MEAM (force field) predicts that L12 Cu<sub>3</sub>Pd [Pm-3m, No. 221] (-1.5% biaxial strain in the (001) plane) has a volume of 11.9 Å³/atom. In the lab, unstrained Cu3Pd (Pm-3m) shows a volume of 12.56 Å³/atom (diffraction).

Vashishta (force field) predicts that coesite (SiO2) [C2/c] (-4.5% biaxial strain in the (001) plane) has a volume of 11.0 Å³/atom. Experiment gives unstrained SiO2 (C2/c) a volume of 11.38 Å³/atom (diffraction).

LDA predicts that tetragonal CdO (cadmium monoxide) [P4<sub>2</sub>/mnm, No. 136] has a volume of 16.4 Å³/atom. Measurements on CdO (Fm-3m) find a volume of 12.94 Å³/atom (diffraction).

PET-OMAD-S (machine-learned potential) gives monoclinic Al<sub>2</sub>CoRu [P2<sub>1</sub>, No. 4] a volume of 12.7 Å³/atom.

PBE predicts that orthorhombic TiHfN<sub>2</sub> [Pmmn, No. 59] (-0.75% biaxial strain in the (001) plane) has a volume of 10.6 Å³/atom.

r2SCAN gives hexagonal Ge<sub>3</sub>Si<sub>3</sub>N<sub>8</sub> [P-6, No. 174] a volume of 11.3 Å³/atom.

MACE-MPA-0 (machine-learned potential) predicts that monoclinic Fe<sub>3</sub>CoB<sub>4</sub> [Pm, No. 6] (-1.2% biaxial strain in the (010) plane) has a volume of 7.7 Å³/atom.

LDA gives L12 Al<sub>3</sub>Lu a volume of 17.3 Å³/atom.

MACE-MPA-0 (machine-learned potential) gives tetragonal Hf<sub>2</sub>TiC<sub>2</sub>N [I4mm, No. 107] (-3% uniaxial strain along [110]) a volume of 11.3 Å³/atom.

PBE+D3(BJ) gives rhombohedral Nb<sub>2</sub>S<sub>2</sub>TeSe [R3m, No. 160] (+1.5% biaxial strain in the (0001) plane) a volume of 21.3 Å³/atom.

PBE+D3(BJ) gives trigonal GeSiCSn [P3m1, No. 156] (+2.4% uniaxial strain along [0001]) a volume of 19.0 Å³/atom.

rev-vdW-DF2 gives rhombohedral Pb<sub>2</sub>Cs<sub>2</sub>Br<sub>3</sub>Cl<sub>3</sub> [R-3m, No. 166] a volume of 40.0 Å³/atom.

r2SCAN gives tetragonal GaInO<sub>3</sub> [I4/mcm, No. 140] a volume of 10.8 Å³/atom. Measurements on GaInO3 (P63/mmc) find a volume of 11.42 Å³/atom (diffraction).

RPBE predicts that cubic AgW [Pm-3m, No. 221] has a volume of 16.9 Å³/atom.

PBEsol predicts that HfTiGe2Si2 [F222] (-1.6% biaxial strain in the (010) plane) has a volume of 15.5 Å³/atom.

MACE-MPA-0 (machine-learned potential) gives rhombohedral SnSi<sub>7</sub>C<sub>8</sub> [R3m, No. 160] a volume of 11.2 Å³/atom.